Within AM05, cubic NaTaO3 (space group Pm-3m) is found to have a mean atomic volume of 12.3 Å³/atom. Measurements on it find a volume of 12.15 Å³/atom (diffraction).
Ni6Sn4C (space group P63/mmc) was studied in GGA-PBE, where its mean atomic volume equals 14.9 Å³/atom.
monoclinic MoSn₂S₃Se₃ (space group No. 8) was studied in optB88-vdW, where its mean atomic volume equals 24.5 Å³/atom.
rhombohedral Hf₂Zr₂CN₃ (space group No. 160) was studied in GGA-PBEsol, where its mean atomic volume equals 11.8 Å³/atom.